Calculated properties

TiTaIr4 [F-43m] by PBE => volume 16.1 Å³ per atom
PdIrSr2O6 [#87] by LDA => magnetic moment 0.20 μB per atom
Pt [Fm-3m] by PBE => density of states within about 0.2 eV of the Fermi level 1.901 states/eV per atom, mean Fermi velocity 4.074 10⁵ m/s, shear modulus (Hill average) 54.67 GPa, Young's modulus (Hill average) 152.9 GPa, elastic constant C11 308.0 GPa, elastic constant C12 221.1 GPa; vs measured: shear modulus = 60.8 GPa (293 K), Young's modulus = 169 GPa (fcc, 293 K, dynamic), C11 = 346.7 GPa (cubic, single crystal), C12 = 254 GPa (extrapolated to 0 K)
YGa3 [Pm-3m] by PBEsol => lowest optical phonon at the zone centre (negative if imaginary) 90.33 cm⁻¹
TiMoB4 [Pmmm] by PBEsol => volume 8.5 Å³ per atom
PbO, free-standing 2D crystal by PBE => electron affinity 2.06 eV
HfSrO3 [#140], using the SrRuO3 cell parameters by r2SCAN => mean distance to the nearest neighbour 2.100 Å, mean distance from the Hf site to its 6 nearest neighbours 2.007 Å
W3Se5S, free-standing 2D crystal, biaxial strain ε∥ = +0.5% by rSCAN (remark: doubtful) => electron affinity 3.55 eV
Mg7SiN6 [Ibam] by PBE => theoretical smallest direct gap 1.726 eV
Hg3Pb2S5 [#119] by PBEsol (remark: doubtful) => hole mass (harmonic mean over directions) 0.493 m_e
SnSi3 [R3m], -1.5% uniaxial strain along [0001] by PBEsol (remark: doubtful: the gap is so narrow that the bands may be crossed or inverted) => theoretical band gap 0.10 eV
InSc2YN4 [#10], +1.2% equibiaxial strain in (001) by PET-OMAD-S (machine-learned potential) => volume 12.5 Å³ per atom
Ge2SiN4 [#9] by PBEsol => theoretical smallest direct gap 2.655 eV
antiperovskite Cr3GaN [Pm-3m], -1.2% biaxial strain in the (001) plane by r2SCAN => density of states within about 0.2 eV of the Fermi level 0.902 states/eV per atom, energy relative to the unstrained cell 5.883 meV/atom, mean in-plane stress, positive in tension -7.381 GPa
In2TeO [#166] by SevenNet-0 (machine-learned potential) => lowest optical phonon at the zone centre (negative if imaginary) -159.6 cm⁻¹
NiIrSi2 [#31] by PBEsol => formation energy -0.68 eV per atom
TiHfN2 [#187], -3% biaxial strain parallel to (10-10), zero out-of-plane strain by PBE => density of states within about 0.2 eV of the Fermi level 0.628 states/eV per atom, spin polarisation near the Fermi level 10.16 %, largest spin moment on one atom 0.347 μB
Bi2Sb2S3Te3 [#8], -1.5% uniaxial strain parallel to [010] by PET-MAD-S 1.6+D3(BJ) (machine-learned potential) => volume 29.4 Å³ per atom
Ni4CeSi [#65] by PBE => lattice constant a 5.079 Å, lattice constant b 8.175 Å, lattice constant c 4.023 Å, density 8.011 g/cm³, mean distance to the nearest neighbour 2.466 Å
BiTaNa2O6 [#123], -2% uniaxial strain parallel to [100] by PBEsol => energy relative to the unstrained cell 5.756 meV/atom, uniaxial stress, positive in tension -7.394 GPa
Mg3Be3Zn2S8 [C2/m], at 2 GPa by PBE => theoretical smallest direct gap 1.739 eV
ScBiAu2O4 [#164] by MACE-MPA-0 (machine-learned potential) => formation energy -1.53 eV per atom
Zn6WZr [#123] by LDA => density of states within about 0.2 eV of the Fermi level 0.299 states/eV per atom
ZrW3GeSi7 [#107] by PBE => volume 14.5 Å³ per atom